Calculated properties

* LaOs3Si2 (space group P6/mmm), +1% uniaxial strain along [11-20]: PET-OMat-S (machine-learned potential) strain energy 0.913 meV per atom, uniaxial stress (+ tensile, − compressive) 1.671 GPa
* Cu3Au-type Ni3Mn: PBEsol average DOS within approximately ±0.2 eV of the Fermi level 1.140 states/eV per atom, mean magnitude of the group velocity on the Fermi surface 2.382 10⁵ m/s, spin polarization around the Fermi energy 11.64 %, highest spin magnetic moment among all atomic sites 3.063 μB; vs experiment: ordered moment = 3.15 μB (for Mn, atomically ordered alloy, approximate value)
* AlIn3O6 (space group R3): HSE06@PBE calculated smallest direct gap 3.148 eV
* Al3As2Sb (space group I-4m2): LDA calculated Eg 1.2 eV
* CoCu3Al3 (space group R3m): PBEsol magnetization M 0.1 μ_B/atom
* ScGaN2 (space group P4/mmm): MACE-MPA-0 (machine-learned potential) average volume per atom 11 Å3/atom
* W3Mo2 (space group C2/m): PBEsol average volume per atom 16 Å3/atom
* Y2Ni3AsCl (space group R3m): MACE-MPA-0 (machine-learned potential) (remark: without LO-TO splitting) highest optical phonon frequency at Γ 239 cm^-1
* In5Al3N4P4 (space group P3m1), +1% biaxial strain in the (0001) plane: PET-OMAD-S+D3(BJ) (machine-learned potential) average volume per atom 18 Å3/atom
* rutile CoF2, -2.4% biaxial strain in the (001) plane: r²SCAN highest spin magnetic moment among all atomic sites 2.739 μB, strain energy 7.503 meV per atom, ⟨σ∥⟩ (tension positive) -4.031 GPa; vs experiment: unstrained CoF2 (rutile, P42/mnm): ordered moment = 2.57 μB (powder, for Co, neutron diffraction)
* Mg3Al2N4 (space group C2/c), +1.2% uniaxial strain along [100]: PBE (remark: doubtful) hole effective mass (harmonic mean over directions) 0.745 mₑ
* GaSc2AlN4 (space group P2/m): r²SCAN Voigt–Reuss–Hill shear modulus 139.2 GPa, Young's modulus (Voigt–Reuss–Hill average) 348.1 GPa, νH 0.250, aggregate compressional wave velocity VP 9.176 km/s, isotropic aggregate VS 5.297 km/s